At the LAK level, sulvanite (Cu<sub>3</sub>VS<sub>4</sub>) shows a unit cell dimension a of 5.468 Å. Measurements on it find a = 5.38 Å (H2_4, diffraction).

At the MS2 level, galenobismutite (PbBi<sub>2</sub>S<sub>4</sub>) shows a unit cell dimension a of 11.793 Å, a unit-cell parameter b of 4.064 Å and a cell parameter along the c axis of 14.568 Å. In experiments on PbBi2S4 (Pnma), a = 11.742, b = 4.081, c = 14.522 Å (diffraction, on the paper's own axes).

According to MS2, NaCl-type ytterbium monoselenide has a unit cell dimension a of 5.759 Å. In the lab, it shows a = 5.934 Å.

According to BLYP, reedmergnerite (NaSi<sub>3</sub>BO<sub>8</sub>) has a unit cell dimension a of 6.925 Å, a unit-cell parameter b of 7.353 Å, a cell parameter along the c axis of 7.579 Å, an α of 114.84 °, a beta of 100.96 ° and a γ of 106.80 °. Measurements on it find a = 7.839, b = 12.373, c = 6.807 Å (triclinic feldspar, B ordered in T1o, single crystal, 300 K, C-1 setting, single-crystal X-ray diffraction, on the paper's own axes).

At the RPBE level, C15 ytterbium dialuminide shows a unit cell dimension a of 7.963 Å. Experiment gives it a = 7.877 Å (Cu2Mg type).

According to OFR2, A15 Nb<sub>3</sub>Pb has a unit cell dimension a of 5.329 Å. As measured, Nb3Pb (Pm-3n) has a = 5.27 Å (Cr3Si type).

According to HSE06+D3, orthorhombic tetraindium tritelluride (#58) has a unit cell dimension a of 12.586 Å, a unit-cell parameter b of 15.238 Å and a cell parameter along the c axis of 4.424 Å. When In4Te3 (Pnnm) is measured, a = 12.749 Å (single crystal, single-crystal X-ray diffraction, on the paper's own axes).

According to PBE+D3, rocksalt barium telluride (#225) has a unit cell dimension a of 6.968 Å. Experiment gives BaTe (Fm-3m) a = 6.99 Å (rock-salt, 298 K).

According to r2SCAN+D3, tetragonal Hf<sub>3</sub>Si<sub>2</sub> (#127) has a unit cell dimension a of 6.975 Å and a cell parameter along the c axis of 3.634 Å. Measurements on Hf3Si2 (P4/mbm) find a = 6.982 Å (powder, Debye-Scherrer X-ray diffraction).

At the r2SCAN+rVV10 level, argyrodite Ag<sub>8</sub>GeS<sub>6</sub> shows a unit cell dimension a of 15.084 Å, a unit-cell parameter b of 7.407 Å and a cell parameter along the c axis of 10.527 Å. In the lab, it shows a = 15.149, b = 7.476, c = 10.589 Å (diffraction, on the paper's own axes).

According to GGA-PBE, orthorhombic BaEr<sub>2</sub>ZnO<sub>5</sub> (#62) has a unit cell dimension a of 12.321 Å, a unit-cell parameter b of 5.707 Å and a cell parameter along the c axis of 7.081 Å. Measurements on BaEr2ZnO5 (Pnma) find a = 12.262, b = 5.681, c = 7.032 Å (diffraction, on the paper's own axes).

According to r²SCAN, cubic Ni<sub>2</sub>TiAl (#225) has a unit cell dimension a of 5.847 Å. In the lab, it shows a = 5.872 Å (Cu2MnAl type).

At the vdW-DF-cx level, hexagonal vanadium disilicide shows a unit cell dimension a of 4.541 Å and a cell parameter along the c axis of 6.344 Å. In the lab, VSi2 (P6422) shows a = 4.562, c = 6.359 Å (hexagonal, CrSi2 type).

According to optB86b-vdW, orthorhombic Ruddlesden–Popper La4310 (#64) has a unit cell dimension a of 5.389 Å, a unit-cell parameter b of 27.705 Å and a cell parameter along the c axis of 5.456 Å. Experimentally, it has a = 5.413, b = 27.96, c = 5.462 Å (diffraction, on the paper's own axes).

According to revTPSS, monoclinic indium(III) chloride (#12) has a unit cell dimension a of 6.530 Å, a unit-cell parameter b of 11.308 Å, a cell parameter along the c axis of 7.727 Å and a beta of 105.50 °. In experiments on InCl3 (C2/m), a = 6.415, b = 11.09, c = 6.292 Å (229.99 K, X-ray diffraction, on the paper's own axes).

At the r2SCAN+rVV10 level, tetragonal Rh<sub>2</sub>VSn (#139) shows a unit cell dimension a of 4.098 Å and a cell parameter along the c axis of 7.178 Å. Measurements on Rh2VSn (I4/mmm) find a = 4.062, c = 7.291 Å (tetragonally distorted Heusler).

According to HSEsol, wolframite indium tantalate (#13) has a unit cell dimension a of 4.807 Å, a unit-cell parameter b of 5.749 Å, a cell parameter along the c axis of 5.126 Å and a beta of 91.27 °. When it is measured, a = 4.826, b = 5.775, c = 5.155 Å (wolframite, powder XRD, on the paper's own axes).

At the BEEF-vdW level, tetragonal LiBa<sub>4</sub>Ga<sub>5</sub>Se<sub>12</sub> (#114) shows a unit cell dimension a of 13.936 Å and a cell parameter along the c axis of 6.629 Å. As measured, it has a = 13.591, c = 6.515 Å (93 K, diffraction).

At the HSE06+D3 level, Y2Mo4O15 (P21/c) (remark: D3 may have made this false) shows a unit cell dimension a of 6.746 Å, a unit-cell parameter b of 9.532 Å, a cell parameter along the c axis of 10.449 Å and a beta of 105.66 °. Measurements on Y2Mo4O15 (P21/c) find a = 6.811, b = 9.583, c = 10.512 Å (monoclinic, single crystal, 293 K, single-crystal X-ray diffraction, on the paper's own axes).

At the GGA-PBEsol level, alpha-thorium dicarbide shows a unit cell dimension a of 6.649 Å, a unit-cell parameter b of 4.220 Å, a cell parameter along the c axis of 6.648 Å and a beta of 103.84 °. When it is measured, a = 6.691, b = 4.231, c = 6.744 Å (monoclinic C2/c, powder, on the paper's own axes).

At the OFR2 level, orthorhombic thallium lead iodide (#63) shows a unit cell dimension a of 4.585 Å, a unit-cell parameter b of 14.897 Å and a cell parameter along the c axis of 11.724 Å. In experiments on it, a = 4.622, b = 14.871, c = 11.814 Å (295 K, powder X-ray diffraction, on the paper's own axes).

At the r2SCAN+D3 level, half-Heusler titanium cobalt antimonide (#216) shows a unit cell dimension a of 5.821 Å. In experiments on it, a = 5.882 Å (half-Heusler, MgAgAs type, ceramic, 300 K, X-ray powder diffraction with Ge standard).

According to GGA-PBE, cubic Laves phase LuFe<sub>2</sub> has a unit cell dimension a of 7.146 Å. Experimentally, it has a = 7.215 Å (MgCu2 type).

According to revTPSS, cubic rubidium calcium fluoride (#221) has a unit cell dimension a of 4.485 Å. When it is measured, a = 4.452 Å.

According to rev-vdW-DF2, monoclinic NbS<sub>2</sub>Cl<sub>2</sub> (#12) has a unit cell dimension a of 6.248 Å, a unit-cell parameter b of 11.116 Å, a cell parameter along the c axis of 6.660 Å and a beta of 110.88 °. Experimentally, it has a = 6.278, b = 11.091, c = 6.693 Å (crystal structure determination, on the paper's own axes).

According to GGA-PBEsol, rhombohedral bismuth selenide (#166) has a unit cell dimension a of 4.129 Å and a cell parameter along the c axis of 28.721 Å. Experimentally, it has a = 4.143, c = 28.676 Å (tetradymite, 298 K).

According to r2SCAN+rVV10, orthorhombic Cs<sub>2</sub>AgVS<sub>4</sub> (#70) has a unit cell dimension a of 5.812 Å, a unit-cell parameter b of 13.916 Å and a cell parameter along the c axis of 23.981 Å. Experimentally, it has a = 5.846, b = 13.943, c = 24.241 Å (on the paper's own axes).

According to RPBE, cubic HfRh (#221) has a unit cell dimension a of 3.297 Å. In the lab, it shows a = 3.227 Å (diffraction).

At the r²SCAN level, monoclinic zirconium trisulfide (#11) shows a unit cell dimension a of 5.185 Å, a unit-cell parameter b of 3.650 Å, a cell parameter along the c axis of 9.248 Å and a beta of 97.44 °. Measurements on it find a = 5.111, b = 3.618, c = 8.973 Å (powder XRD at room temperature, on the paper's own axes).

At the revTPSS level, monoclinic MoO2 (P21/c) shows a unit cell dimension a of 5.559 Å, a unit-cell parameter b of 4.890 Å, a cell parameter along the c axis of 5.649 Å and a beta of 120.43 °. Experiment gives MoO2 (P21/c) a = 4.86, c = 2.79 Å (distorted rutile, rutile-type subcell of distorted form, on the paper's own axes).

At the r2SCAN+D4 level, orthorhombic Ba<sub>5</sub>In<sub>4</sub>Te<sub>4</sub>S<sub>7</sub> (#44) shows a unit cell dimension a of 4.397 Å, a unit-cell parameter b of 39.253 Å and a cell parameter along the c axis of 7.389 Å. Experiment gives it a = 4.376, b = 39.11, c = 7.345 Å (293 K, diffraction, on the paper's own axes).

According to r2SCAN0, orpiment (arsenic trisulfide) has a unit cell dimension a of 4.543 Å, a unit-cell parameter b of 10.191 Å, a cell parameter along the c axis of 12.092 Å and a beta of 111.65 °. In the lab, it shows a = 4.263, b = 9.606, c = 12.184 Å (monoclinic alpha (orpiment), 300 K, P21/c setting, synchrotron powder XRD, on the paper's own axes).